DFT results

| compound | symmetry | case | theory | remark | result | measured |
|---|---|---|---|---|---|---|
| CrPCl | P3m1 | sheet, 4 layers | LDA | - | calculated band gap 0.00 eV | - |
| 1T-HfS2 | P-3m1 | sheet, 3 layers | PBE | - | electron affinity χ 5.30 eV | - |
| cubic PdSe2 | - | selenium-site arsenic, sublattice concentration 1/16 | PW91 | - | density of electronic states g(E) within roughly 0.4 eV on either side of the Fermi level 0.542 states/eV per atom | - |
| Ga6TeSe3S2 | Cm | sheet, 3 layers | LDA | doubtful | electron affinity χ 4.68 eV | - |
| In2Al2AsPSb2 | Pm | - | PBE | - | longitudinal wave velocity of the polycrystalline aggregate 4.335 km/s; transverse acoustic velocity vT in polycrystalline form 2.416 km/s; θD from elastic constants 261.1 K | - |
| MoSeTe | P-6m2 | - | PBE | - | calculated maximum bandgap in the neighbourhood of the Fermi energy 0.575 eV; calculated E_LUMO − E_HOMO 0.575 eV | - |
| VMoN2 | P63/mmc | (11-20) surface, 4.2 Å film | LDA | - | nearest-neighbor distance averaged over all atoms 1.968 angstrom; film thickness measured between the outermost atomic centers 2.628 angstrom; smallest interatomic separation 1.935 angstrom | - |
| CdSnO3 | R32 | Bi substituting for Sn, 1 in 6 | PBEsol | doubtful | total magnetic moment per cell 0.125 Bohr magnetons; largest local magnetic moment (spin contribution) 0.021 Bohr magnetons | - |
| antifluorite Mg2Si | - | (110) surface, 4.5 Å thick film | r2SCAN | - | calculated lowest direct band-gap energy E_dir 0.848 eV | bulk Mg2Si (Fm-3m): smallest direct gap 2.17 eV |
| beta-WSi2 | - | neutral silicon vacancy defect, 27-atom cell, W-rich growth conditions | PBEsol | doubtful: it includes the strain energy of another functional's geometry | ΔEf 0.92 eV | - |
| MoO3-II | P2_1/m | 2D form, 1 ML | r2SCAN | doubtful: it includes the strain energy of another functional's geometry | heat of formation -2.08 eV atom⁻¹ | - |
| Li4TiO4 | Cmcm | titanium-site indium, sublattice concentration 1/4 | PBEsol | - | total magnetic moment per cell 1 Bohr magnetons; largest local magnetic moment (spin contribution) 0.188 Bohr magnetons | - |
| ZnHg3S4 | P-43m | - | PBEsol | - | D_calc 6.942 g/cc; nearest-neighbor distance averaged over all atoms 2.416 angstrom; lattice parameter a 5.751 angstrom; mean interatomic distance between zinc and its 4 nearest neighbouring atoms 2.339 angstrom; mean interatomic distance between mercury and its 4 nearest neighbouring atoms 2.545 angstrom | - |
| L12 TiPd3 | Pm-3m | Hf substituting for Ti, 1 in 8 | PBE | - | density of electronic states g(E) within roughly 0.4 eV on either side of the Fermi level 0.347 states/eV per atom | - |
| TiWSi4 | F222 | (110) surface, 4.0 Å film | PBEsol | - | density of electronic states g(E) within roughly 0.2 eV on either side of the Fermi level 0.602 states/eV per atom | - |
| Ga2O3 | - | (100) thin film, thickness ≈ 12 Å | HSE06+D3(BJ) | - | valence band maximum below the vacuum level 8.27 eV | - |
| ScInAlN3 | P3m1 | Zr substituting for In, 1 in 4 | PBE | doubtful: it includes the strain energy of another functional's geometry | substitutional energy -3.55 eV | - |
| Ge2Si | C2/c | (001) surface, 16.2 Å film with H-terminated surfaces | r2SCAN | - | film thickness t between the outermost non-hydrogen atom centers 13.64 angstrom; minimum pair distance r_min (H atoms omitted) 2.345 angstrom | - |
| tetragonal BiOI | P4/nmm | - | GLLB-SC | - | calculated lowest direct band-gap energy E_dir 3.262 eV | smallest direct gap 1.94 eV (298 K, optical absorption) |
| cubic ScN | - | (110) surface, 9.5 Å thick film | PBEsol | - | calculated lowest direct band-gap energy E_dir 0.727 eV | bulk ScN (rock-salt, Fm-3m): smallest direct gap 2.1 eV |
| beta-Sn3N4 | P6_3/m | (0001) surface, 5.2 Å thick film | PBE | - | nearest-neighbor distance averaged over all atoms 2.024 angstrom; film thickness measured between the outermost atomic centers 4.683 angstrom; smallest interatomic separation 1.958 angstrom | - |
| ScCu2PS2 | I4/mmm | (100) surface, 7.3 Å film | PBEsol | - | work function φ 5.82 eV | - |
| Ag4Al3GaO8 | R-3m | - | SevenNet-l3i5 (machine-learned potential) | - | heat of formation -1.78 eV atom⁻¹ | - |
| AlBN2 | Cm | (010) surface, 6.7 Å thick film | PBE | - | electron affinity χ 3.05 eV | - |
| TaMoN2 | P-3m1 | - | PBEsol | - | density of electronic states g(E) within roughly 0.4 eV on either side of the Fermi level 0.378 states/eV per atom | - |
| Zr4CN3 | Pm-3m | - | PBEsol | - | density of electronic states g(E) within roughly 0.4 eV on either side of the Fermi level 0.307 states/eV per atom | - |
| wurtzite InAs | P6_3mc | (10-10) surface, 7.4 Å thick film | r2SCAN | - | electron affinity χ 4.03 eV | InAs (F-43m): electron affinity 4.9 eV |
| CaF2 | I4/mmm | neutral F vacancy, under +1.5% of biaxial strain in the (001) plane, 24-atom cell, Ca-rich | PBE | doubtful: it includes the strain energy of another functional's geometry | ΔEf 0.76 eV | - |
| AlIn2Ga2P3As2 | Cm | - | r2SCAN | - | effective mass of electrons 0.09 m0 | - |
| SnPtSSe3 | P3m1 | neutral tin-on-selenium antisite defect (site 3 of 3), 24-atom simulation cell | PBE+D3(BJ) | - | average outward relaxation of the first-neighbor shell around the defect 0.017 angstrom; largest host-atom relaxation distance 0.217 angstrom | - |
| GaInAsSb | R3m | (11-20) surface, 8.8 Å thick film | WC | - | calculated band gap 0.75 eV | - |
| Cd3SSeTe | Imm2 | (010) surface, 6.6 Å film | PBE | - | surface energy per unit area 0.28 J m-2 | - |